Calculated properties

* tetragonal Ba<sub>2</sub>TiSi<sub>2</sub>O<sub>8</sub> (P4bm): r2SCAN meta-GGA average volume per atom 14.7 A^3/atom [measured: volume 14.54 Å³/atom (diffraction)]